Computed values

| compound | symmetry | system | method | remark | result | expt. |
|---|---|---|---|---|---|---|
| CrLaGe₃ | P6₃/mmc, no. 194 | (101̄0) plane strained biaxially by +3%, remaining dimensions unchanged | DFT-LDA | - | DOS within ~0.2 eV of E_F 0.411 states/eV per atom; near-E_F spin polarization -49.26 %; largest on-site spin moment 1.399 Bohr magnetons | unstrained CrLaGe3 (P63/mmc): ordered moment = 1.22 μB (for Cr, by neutron diffraction) |
| ZrLi₄S₃O | Cmc2₁, no. 36 | +1.6% uniaxial deformation along [100] | GGA-PBEsol | - | directionally averaged hole effective mass (harmonic mean) 1.160 m₀ | - |
| BiIn₂SbSe₃Te₃ | - | nanosheet, lattice fixed to that of BiAs₂SbSe₃Te₃ | GGA-PBEsol | doubtful | work function φ 5.60 eV | - |
| Ge₅Si₃ | P3m1, no. 156 | under an applied pressure of 0.5 GPa | PBE0 | - | theoretical minimum direct band gap 1.607 eV | - |
| MoMgPb₂O₆ | I4/m, no. 87 | - | HSE06@PBE | - | theoretical bandgap 3.03 eV | - |
| CsLi3Fe4F12 | Pm | - | r²SCAN | - | largest on-site spin moment 3.690 Bohr magnetons | - |
| YPtBi | F-43m | +2% uniaxial strain along [111] | PET-MAD-S 1.6+D3(BJ) (machine-learned potential) | without LO-TO splitting | highest Γ-point phonon frequency 161 cm^-1 | - |
| Zr₂SiN₄ | Imma, no. 74 | - | GGA-PBEsol | - | ρ_calc 5.409 g/cc; average nearest-neighbour interatomic distance 2.000 Å; lattice parameter a 5.861 Å; cell parameter along the b axis 6.322 Å; unit-cell edge length c 8.835 Å; average first-shell bond length around the Zr site 2.133 Å | - |